With TPSS, we obtain for Sc<sub>2</sub>In<sub>2</sub>GaN<sub>5</sub> (scandium indium gallium nitride) [R3m, no. 160] (under biaxial strain of +1.5% in the (0001) plane, other dimensions fixed) an average electron effective mass of 0.19 m_0.
With r²SCAN, we obtain for Pb2ZrGeO6 [Amm2] a calculated energy band gap of 3.09 eV.
Calculations on Ti<sub>2</sub>V<sub>4</sub>TaNbSi<sub>8</sub> [Amm2, no. 38] (-1.6% uniaxial deformation along [100]) with SevenNet-l3i5 (machine-learned potential) (remark: doubtful: it relaxed to a cell whose proportions differ from the given one's by over 8%) yield a strain energy E<sub>s</sub> of 2.770 meV atom⁻¹ and a longitudinal stress in uniaxial tension (+) or compression (−) of -3.843 GPa.
Calculations on Li<sub>2</sub>TaNbO<sub>6</sub> (lithium tantalum niobium oxide) [Pmm2, no. 25] with PBEsol yield a calculated energy band gap of 1.83 eV.
Calculations on AgSnN (silver tin nitride) [P6<sub>3</sub>mc, no. 186] with PBE (remark: doubtful) yield an electronic density of states near the Fermi level (within about 0.2 eV) of 0.042 states/eV per atom.
Calculations on InGaAlSb3 [Imm2] with PBE (remark: doubtful: the gap is so narrow that the bands may be crossed or inverted) yield a calculated lowest direct bandgap of 0.051 eV.
Calculations on Mg2SSe [F-43m] with LDA yield an E − E(P-4m2 ordering) of 1.823 meV atom⁻¹.
Calculations on the Mg-Gd-Cd compound Mg<sub>2</sub>GdCd<sub>5</sub> [Cmcm, no. 63] with PBE+U yield a net magnetization of 0.00 Bohr magnetons per atom.
With LDA, we obtain for tetragonal PdF<sub>2</sub> an electronic density of states near the Fermi level (within about 0.2 eV) of 0.739 states/eV per atom.
Calculations on SrAg4AsSb [R3m] (-1.6% uniaxial strain along [0001]) with PBEsol yield a calculated energy band gap of 0.00 eV.
Calculations on NbRuB [P-62m] with PBE (remark: doubtful) yield an electronic density of states near the Fermi level (within about 0.2 eV) of 0.653 states/eV per atom.
Calculations on NbTaMo2 [Fm-3m] (-1% biaxial strain in the (001) plane) with SevenNet-0 (machine-learned potential) yield a volume per atom of 16.9 Å³/atom.
With r²SCAN, we obtain for Ba<sub>3</sub>ZrTi<sub>2</sub>O<sub>9</sub> (barium zirconium titanium oxide) [Cmm2, no. 35] a longest center-to-vertex distance in the Zr coordination polyhedron of 2.104 Å.
With PET-OMat-S (machine-learned potential), we obtain for HfTiNb<sub>2</sub>Si<sub>4</sub> (hafnium titanium niobium silicide) [Pm, no. 6] (remark: without LO-TO splitting) a maximum zone-center phonon frequency (no LO-TO splitting) of 440 1/cm.
Calculations on WCoSi<sub>2</sub> (tungsten cobalt silicide) [P4/mmm, no. 123] with PBE yield a lowest ω<sub>opt</sub>(Γ) (< 0 if imaginary) of 115.6 1/cm.
Calculations on SnS (tin sulfide) [R3m, no. 160] with LDA yield a volume per atom of 23.1 Å³/atom. When SnS (Pnma) is measured, the volume is 24.19 Å³/atom (diffraction).